DFT results

lautite (CuAsS); the RPA on formation and cohesion (on r2SCAN's orbitals) (remark: from grey As); ΔE$_f$^RPA: -0.24 eV atom⁻¹; vs experiment: formation enthalpy -64.11 kJ/mol (298 K, EMF with Cu+ solid electrolyte)
tetragonal YZnSn$_2$ (No. 129); the RPA on formation and cohesion (on r2SCAN's orbitals) (remark: from white Sn); ΔE$_f$^RPA: -0.56 eV atom⁻¹
alumotantite (aluminum orthotantalate); the RPA on formation and cohesion (on r2SCAN's orbitals); ΔE$_f$^RPA: -3.19 eV atom⁻¹; E$_{coh}$ (RPA): 6.71 eV atom⁻¹
trigonal Sc$_4$In$_2$O$_9$ (No. 165); the RPA on formation and cohesion (on r2SCAN's orbitals) (remark: from fcc In); ΔE$_f$^RPA: -3.16 eV atom⁻¹
tetragonal ScPdPt$_6$ (No. 123); the RPA on formation and cohesion (on r2SCAN's orbitals); ΔE$_f$^RPA: -0.56 eV atom⁻¹; E$_{coh}$ (RPA): 5.69 eV atom⁻¹
orthorhombic MgZr$_2$N$_3$ (No. 62); the RPA on formation and cohesion (on r2SCAN's orbitals) (remark: from hcp Zr); ΔE$_f$^RPA: -1.64 eV atom⁻¹
orthorhombic Gd$_2$Co$_2$Hg (No. 65); the RPA on formation and cohesion (on r2SCAN's orbitals) (remark: from ferromagnetic hcp Co); ΔE$_f$^RPA: -0.28 eV atom⁻¹
orthorhombic LaSb$_2$ (lanthanum diantimonide) (No. 64); the RPA on formation and cohesion (on r2SCAN's orbitals); ΔE$_f$^RPA: -0.97 eV atom⁻¹; vs experiment: formation enthalpy -276 kJ/mol (300 K, direct-reaction isoperibol calorimetry)
γ-titanium monoaluminide; the RPA on formation and cohesion (on r2SCAN's orbitals) (remark: from hcp Ti); ΔE$_f$^RPA: -0.41 eV atom⁻¹; vs experiment: formation enthalpy -72.7 kJ/mol
orthorhombic Ca$_2$ScO$_3$ (No. 71); the RPA on formation and cohesion (on r2SCAN's orbitals); ΔE$_f$^RPA: -3.07 eV atom⁻¹; E$_{coh}$ (RPA): 5.47 eV atom⁻¹
TiSi2-type titanium digermanide; the RPA on formation and cohesion (on r2SCAN's orbitals) (remark: from hcp Ti); ΔE$_f$^RPA: -0.38 eV atom⁻¹
L12 YPd3 (Pm-3m); the RPA on formation and cohesion (on r2SCAN's orbitals); ΔE$_f$^RPA: -0.92 eV atom⁻¹; E$_{coh}$ (RPA): 4.66 eV atom⁻¹; vs experiment: formation enthalpy -316 kJ/mol (give or take 0.067, by direct synthesis calorimetry)